Simulation summary

According to PBE, ZrHfMg2O6 (space group P4/mmm, #123) (remark: doubtful) has a hole mass (harmonic mean over directions) of 1.606 m_e. At the PBEsol level, InN (indium nitride) (ε_biax = -2.25% in the (0001) plane) (remark: without LO-TO splitting) shows a top optical phonon of 587 cm-1. In the lab, InN (F-43m) shows a highest zone-centre phonon of 457 cm⁻¹ (film, Raman scattering). According to PBE, ZnCd4Se4Te (space group R3m, #160) (under uniaxial strain of -1% in the [0001] direction) has a mean transverse strain of 0.303 %. At the PBE level, SnRu2Ba3O9 (space group Cmmm, #65) shows a volume of 14 Å³/atom. According to r2SCAN+D3(BJ), moschelite (mercurous iodide) (at 3 GPa) has a lattice constant a of 4.651 Å, a lattice constant c of 11.70 Å, a density of 8.593 g/cm³, a mean distance to the nearest neighbour of 2.702 Å, a shortest distance from Hg to its first shell of neighbours of 2.613 Å and a longest distance from Hg to its first shell of neighbours of 2.792 Å. As measured, HgI (moschelite, I4/mmm) at ambient pressure has a = 4.92, c = 11.6 Å. As measured, HgI (tetragonal, I4/mmm) at ambient pressure has a density of 7.7 g/cm³ (X-ray density). At the PW91 level, Ca2Mg4SbBi3 (space group Cm) shows a calculated band gap of 0.7 eV. According to SCAN, Al2CuPtNi2 (space group P-4m2, #115) has a density of states within about 0.2 eV of the Fermi level of 0.597 states/eV per atom. At the PBE level, HfTiO4 (hafnium titanate) (space group P2_1/m, #11) ((010) biaxial strain, ε_∥ = +2.4%, ε_⊥ = 0) shows an energy relative to the unstrained cell of 10.33 meV/atom and a mean in-plane stress, positive in tension of 5.954 GPa. At the PBE level, NbTaP2 (space group Pmm2, #25) (ε_biax = -2% in the (001) plane) (remark: doubtful) shows a density of states within about 0.2 eV of the Fermi level of 0.113 states/eV per atom. At the HSE06@PBE level, Al2YLuO6 (space group P-3m1, #164) shows a calculated smallest direct gap of 5.687 eV. According to PBEsol, ZrLi8O6 (space group R-3, #148) has a volume of 9 Å³/atom. At the PBEsol level, M'-type yttrium tantalate (ε_biax = +2.4% in the (010) plane) shows a volume of 12 Å³/atom. When unstrained YTaO4 (P2/c) is measured, the volume is 12.22 Å³/atom (diffraction). According to r2SCAN, PtPdCo2 (space group P2_1/m, #11) (in the Co2PdNi lattice) has a net moment of 1.1 μB/atom. According to PBEsol, Ga5InNAs5 (space group P3m1, #156) has a density of states within about 0.4 eV of the Fermi level of 0.084 states/eV per atom. At the PBE level, VMo2WS8 (space group P3m1, #156) (ε_biax = -1.5% in the (0001) plane) shows a density of states within about 0.4 eV of the Fermi level of 0.175 states/eV per atom, a spin polarisation near the Fermi level of -14.27 % and a largest spin moment on one atom of 0.552 μB. According to r2SCAN, WVO5 (space group Pmn2_1, #31) (ε_biax = -1.2% in the (001) plane) has a net moment of 0.1 μB/atom.